Simulation summary

Compound & Symmetry & System & Functional & Remark & Result & lab value \\
\hline
ordered In0.5Ga0.5As & #156 & - & PET-OMat-S (machine-learned potential) & - & C44 24.56 GPa; Poisson's ratio νH in the Hill approximation 0.257; HV (empirical estimate) 4.313 GPa; longitudinal acoustic velocity (polycrystalline average) 4.103 km s⁻¹; transverse wave speed cT in a polycrystalline solid 2.347 km s⁻¹; Debye temperature derived from elastic moduli 259.5 K & - \\
Re3P & I-42m & - & LDA & doubtful: it includes the strain energy of another functional's geometry & enthalpy of formation -0.1 eV/atom & - \\
Au2I3 & R-3c & - & PET-MAD-S 1.6 (machine-learned potential) & - & volume per atom 31 A^3/atom & - \\
cubic strontium fluoride & #225 & - & GW (G₀W₀@PBE) & - & calculated energy band gap 10.2 eV & - \\
zinc oxide (ZnO) & #216 & - & PBEsol & doubtful & ⟨ε∞⟩ 6.200 & ZnO (P63mc): electronic permittivity = 3.7 (optical frequencies) \\
Ga3P2As & #156 & - & PBEsol & - & volume per atom 21 A^3/atom & - \\
ZrNbBa2O6 & #123 & biaxially strained by -3% in the (100) plane & PBEsol & - & DOS at the Fermi level 0.191 states/eV per atom; average of the two in-plane principal stresses (tension taken as positive) -13.10 GPa & - \\
rocksalt rubidium bromide & #225 & external pressure of 3 GPa & revTPSS & - & volume per atom 36 A^3/atom & RbBr (Fm-3m) at ambient pressure: volume = 40.65 Å³/atom (diffraction) \\
Pd2EuGe2 & #129 & biaxially strained by +1.5% in the (110) plane & revPBE & - & calculated energy band gap 0.0 eV & - \\
Ga4N3F3 & C2 & - & PBEsol & - & enthalpy of formation -1.2 eV/atom & - \\
InAlO3 & Cc & +3% uniaxial strain along [010], other dimensions held & PBE & - & average electron effective mass 0.38 m0 & - \\
SnGe3Se4 & Pm & - & HSE06@PBE & - & calculated minimum vertical band gap 1.307 eV & - \\
ordered Hg0.5Zn0.5S & #156 & - & SevenNet-l3i5 (machine-learned potential) & - & enthalpy of formation -0.4 eV/atom & - \\
Al6Co2B4O17 & #8 & - & PBE+U & - & net magnetization 0.0 μB/atom & - \\
Bi2Rb & #227 & - & AM05+SOC & doubtful: it includes the strain energy of another functional's geometry & enthalpy of formation -0.3 eV/atom & - \\
niobium pentoxide (Nb2O5) & #59 & biaxially strained by +0.75% in the (010) plane & SevenNet-0+D3(BJ) (machine-learned potential) & - & strain energy Es 0.983 meV atom⁻¹; average of the two in-plane principal stresses (tension taken as positive) 1.430 GPa & - \\